BaCuSbSe3(010) surface [P2_1/m, no. 11], 8.2 Å thick | DFT-PBEsol | γ_surf 0.40 J/m²
MgIn6Sn2 [P-3m1], (10-11) surface, 8.2 Å film | SevenNet-0 (machine-learned potential) | γ_surf 0.29 J/m²
ordered In0.5Ga0.5 [Cmmm, no. 65] | HISS (remark: doubtful: it includes the strain energy of another functional's geometry) | ΔE_mix vs. I4/mmm In and I4/mmm Ga 34.71 meV/atom
CuBiO2(010) surface [C2/m, no. 12], 7.2 Å thick | HISS | E_vac − E_CBM 2.67 eV
HfFePd6 [P6_3/mmc, no. 194], point defect Co_Pd (site 2 of 2), on 1 of 24 sublattice sites | DFT (r2SCAN) | ΔE_sub 0.96 eV
KLiS(11-20) surface [P6_3/mmc, no. 194], 6.2 Å thick | hybrid DFT (HSE06) | ionisation energy 4.81 eV
Ca3NbVO8 [Cm, no. 8] | RS-DDH | calculated E_g 6.00 eV
W4Mo2C3 [Cm, no. 8] | optB88-vdW | electronic density of states near the Fermi level (within about 0.4 eV) 0.588 states/eV per atom
InGa3Se3S, neutral Se vacancy (next to 1 Ga and 2 In) in a sheet, 32-atom cell | BLYP (remark: doubtful) | ionisation energy 5.19 eV
Mg4PdAg2Sn [R-3m, no. 166], point defect V_Mg^{×} (14-fold site), 32-atom host supercell, chemical potentials taken from the elemental phases | DFT (r2SCAN) (remark: doubtful) | E_f 1.03 eV
SrRu2O6 [P-31m, no. 162], point defect F_O, on 1 of 18 sublattice sites | DFT (LDA) (remark: doubtful: it includes the strain energy of another functional's geometry) | ΔE_sub -0.24 eV
ZnTiF6 [R-3], (11-20) surface, 13.3 Å film | HISS | calculated E_g 5.03 eV
ZrNb2N3 [P-6m2, no. 187], point defect V_N^{×} (site 1 of 3), 48-atom host supercell, chemical potentials taken from the elemental phases | hybrid DFT (HSE06) (remark: doubtful: it includes the strain energy of another functional's geometry) | E_f 3.29 eV
fergusonite LuNbO4 [C2/c], Ca substituting for Lu, 1 in 4 | DFT (r2SCAN) | unit-cell edge length a 7.114 Å | cell length b 10.88 Å | unit-cell edge length c 5.086 Å | mean dopant-site bond length (CN = 8) 2.405 Å | atomic volume change ΔΩ/Ω_0 1.572 %
TaMoN [P4/nmm], As substituting for N, 25% As | r2SCAN+SOC | electronic density of states near the Fermi level (within about 0.4 eV) 0.390 states/eV per atom
Pt2NiPdS8 [P-1] | r2SCAN+D3(BJ) | atomic volume 17.6 Å^3/atom
Rb2Sb2Al2O7(10-11) surface [P-3m1, no. 164], 12.7 Å thick | HSEsol | E_vac − E_CBM 2.37 eV
HfZrMoIr [F-43m], (110) surface, 9.2 Å film | r2SCAN+SOC | calculated E_g 0.00 eV
ZrNbGa [I4/mmm, no. 139], point defect Cd_Ga, on 1 of 10 sublattice sites | hybrid DFT (HSE06) | ΔE_sub 2.05 eV
CsRbPdSe2(010) surface [Imm2, no. 44], 15.2 Å thick | DFT (r2SCAN) | E_vac − E_CBM 3.36 eV
Y8RuCu2, film with its surfaces parallel to the (110) planes, slab thickness of about 10 Å, indexed in the ordered cell, Y atoms nearest the surface replaced with La | DFT-PBEsol | electronic density of states near the Fermi level (within about 0.2 eV) 1.147 states/eV per atom | degree of spin polarisation around E_F -0.70 % | highest spin magnetic moment among all atomic sites 0.017 Bohr magnetons
AuBiO2, film with its surfaces parallel to the (001) planes, slab thickness of about 12 Å, indexed in the ordered cell, Bi atoms nearest the surface replaced with Y | hybrid DFT (HSE06) | calculated E_g 2.64 eV
TaV2Ge6 [C222, no. 21] | DFT-PBEsol | wavenumber of the lowest-lying optical phonon at the Brillouin zone centre (negative if imaginary) 95.94 cm⁻¹
Co3AsO8 [R-3m, no. 166], point defect Bi_As, on 1 of 4 sublattice sites | DFT (r2SCAN) | ΔE_sub 2.39 eV
Cd6S2Se3Te(10-10) surface [P31m, no. 157], 19.3 Å thick | DFT (LDA) (remark: doubtful: it includes the strain energy of another functional's geometry) | γ_surf 0.48 J/m²
delta-AuSn [P63/mmc], Ru substituting for Au, 1 in 16 | MS0 | electronic density of states near the Fermi level (within about 0.4 eV) 0.354 states/eV per atom
Hf4V4Si3Ge [Amm2] | DFT (r2SCAN) | mean bond length at the Si site for 9-fold coordination 2.646 Å
In5Ga3As8 [P3m1] | optB86b-vdW | calculated HOMO-LUMO gap 0.000 eV
NiCu4(110) surface [I4/m, no. 87], 7.9 Å thick | PET-OMat-S (machine-learned potential) | γ_surf 1.83 J/m²
Y3PtNi8 [Cm, no. 8], point defect Y_Ni^{×} (site 3 of 4), 36-atom host supercell | DFT (r2SCAN) | electronic density of states near the Fermi level (within about 0.4 eV) 0.827 states/eV per atom
D019 Co3Pt [P6_3/mmc, no. 194] | HSE03 (remark: doubtful: the run may have ended in a false, metastable or unconverged electronic or spin state) | electronic density of states near the Fermi level (within about 0.4 eV) 0.458 states/eV per atom | degree of spin polarisation around E_F -60.73 % | highest spin magnetic moment among all atomic sites 2.180 Bohr magnetons
LaSF [P-6m2], Se substituting for F, 1 in 18 | WC | calculated max. energy gap near E_F 0.917 eV | calculated HOMO-LUMO gap 0.000 eV [observed: undoped LaSF (P4/nmm): band gap 2.71 eV (powder, diffuse reflectance)]